## PtSTe (P3m1), under an applied pressure of 1 GPa
vdW-DF-cx results
V/N: 20.4 A^3/atom

## L12 AgPt3 (Pm-3m)
GGA-PBE results
V/N: 16.0 A^3/atom
observed: volume 14.83 Å³/atom (diffraction)

## trigonal Se (P3221), under an applied pressure of 4 GPa
PBE+D3(BJ) results
V/N: 21.9 A^3/atom
observed: Se (P3221) at ambient pressure: volume 27.10 Å³/atom (diffraction)

## Ag3LiS2 (Ibam), -0.75% uniaxial strain parallel to [100]
GGA-PBEsol results
V/N: 20.7 A^3/atom